[GGA-PBEsol] beta-quartz GeO2 in P6222: V/N = 17 Å3/atom [expt.: GeO2 (P42/mnm): volume = 9.22 Å³/atom (diffraction)]
[mBJ] half-Heusler ScNiSb, neutral Sc self-interstitial, 24-atom supercell (remark: doubtful: the moment doesn't fit the electron count, so bands are partly filled on this k-mesh): calculated max. energy gap near EF = 0.231 eV, calculated energy separation between the highest filled and lowest empty states = 0.000 eV [expt.: undoped ScNiSb (F-43m): band gap = 0.38 eV (Arrhenius fit of resistivity)]
[GGA-PBEsol] NiTi2 in Fm-3m, (111) surface, 6.7 Å thin film: ⟨dNN⟩ = 2.473 Å, film thickness measured between the outermost atomic centers = 4.849 Å, min. internuclear distance = 2.470 Å
[GGA-PBE] Rb4HCl3 in P4/mmm, (110) surface, 16.2 Å thin film (remark: doubtful: it includes the strain energy of another functional's geometry): surface energy = 0.1 J m-2
[SCAN] MnAl2O4 spinel in Fd-3m, neutral missing Mn atom, 28-atom supercell, referenced to the pure elements (remark: doubtful: it includes the strain energy of another functional's geometry): E_form = 5.4 eV
[GGA-PBE] Lu2Co5RuB4 in Cmmm: V/N = 11 Å3/atom
[GGA-PBEsol] rock-salt ZrC, neutral missing Zr atom, Zr-rich limit, 54-atom supercell: E_form = 9.7 eV
[optB88-vdW] A15 Nb3Ga in Pm-3n, W substituting for Nb, 1 in 24 (remark: doubtful: it includes the strain energy of another functional's geometry): substitution energy E_sub = 0.4 eV